a CoNbO8Sr4(010) slab (Cmmm) (ISPIN = 1) was studied in DFT-r2SCAN, where its specific surface energy equals 0.8 J/m^2.
Co16Ge7O32Zn (Cm) was studied in DFT-HSE06, where its calculated Eg equals 1.5 eV.
ZrGe2O6 (P42/mnm) was studied in r²SCAN+rVV10, where its mean atomic volume equals 10 Å³ per atom.
Within DFT-HSE06, Nb2O8ZnZr (P2) is found to have a calculated lowest direct bandgap of 4.91 eV.
Within DFT-HSE06, lanthanum copper oxyselenide (P4/nmm) is found to have a calculated lowest direct bandgap of 2.72 eV and a calculated fundamental gap including spin–orbit effects of 2.63 eV. Measurements on LaCuOSe (P4/nmm) find a band gap of 2.8 eV (powder, diffuse reflectance absorption edge) and a band gap of 2.8 eV (direct).
Sc3GeS2 (Immm) was studied in r²SCAN+rVV10, where its calculated Eg equals 0.0 eV.
Within DFT-r2SCAN, La7LuNb24O72 (Cm) is found to have a calculated density of 5.16 g/cc, a decomposition energy (negative if stable) of 34 meV/atom and an E_coh of 6.86 eV atom⁻¹.
Within DFT-r2SCAN, Mg3MoO6 (R3) is found to have a mean atomic volume of 10 Å³ per atom.
Within r²SCAN+rVV10, In2Te5O13 (P-1) is found to have a B0 of 52 GPa.
Within DFT-r2SCAN, DyGe2Mn2 (I4/mmm) is found to have a ΔEf of -0.6 eV atom⁻¹.
Sc3Se2Si (C2/c) was studied in r²SCAN+rVV10, where its ΔEf equals -1.6 eV atom⁻¹.
Within DFT-r2SCAN, Hf4N5 (C2/m) is found to have a B0 of 230 GPa.
HgZn3Te4 (Pmn21) was studied in r²SCAN+rVV10, where its calculated density equals 6.36 g/cc, its decomposition energy (negative if stable) equals 9 meV/atom and its E_coh equals 2.41 eV atom⁻¹.
Within r²SCAN+rVV10, GdAuTe2 (P3m1) is found to have a mean atomic volume of 31 Å³ per atom.
V_Al^{0} in orthorhombic gadolinium aluminate (Al-rich conditions) was studied in DFT-r2SCAN, where its formation energy equals 13.0 eV.
a Hf2Si2Ta(221) slab (P4/mbm) was studied in DFT-r2SCAN, where its work function Φ equals 4.1 eV.
Sc2In4O9 (P-3c1) was studied in r²SCAN+U, where its B0 equals 181 GPa.
Ba15MnHf16O48 (I4mm) was studied in DFT-PBEsol (remark: the magnetic order is undecided), where its magnetization M equals 0.1 μB/atom.
Ir2Sr (Fd-3m) was studied in DFT-r2SCAN, where its mean atomic volume equals 19 Å³ per atom.
wurtzite-derived Mg2N3P was studied in DFT-HSE06, where its calculated Eg equals 5.1 eV. Measurements on Mg2N3P (Cmc21) find a band gap of 5.0 eV (powder, diffuse reflectance).
Within DFT-r2SCAN, Zr2AgIn (P4/mmm) is found to have an elastic shear modulus of 39 GPa and a tensile modulus of 105 GPa.
ordered Mg0.75Zn0.25S (P3m1) was studied in DFT-r2SCAN, where its ΔEf equals -1.5 eV atom⁻¹.
Within DFT-r2SCAN, FeGd7O16Sc8 (R-3m) is found to have a ΔEf of -2.9 eV atom⁻¹.
A dilute Hg solute in CGa2Zr6 (P21/c) was studied in DFT-r2SCAN, where its dilute heat of solution of Hg equals -0.23 eV, its solution energy of Hg referenced to its chemical potential at saturation equals 0.63 eV and its ΔV_rel(Hg) equals 5.6 Å³.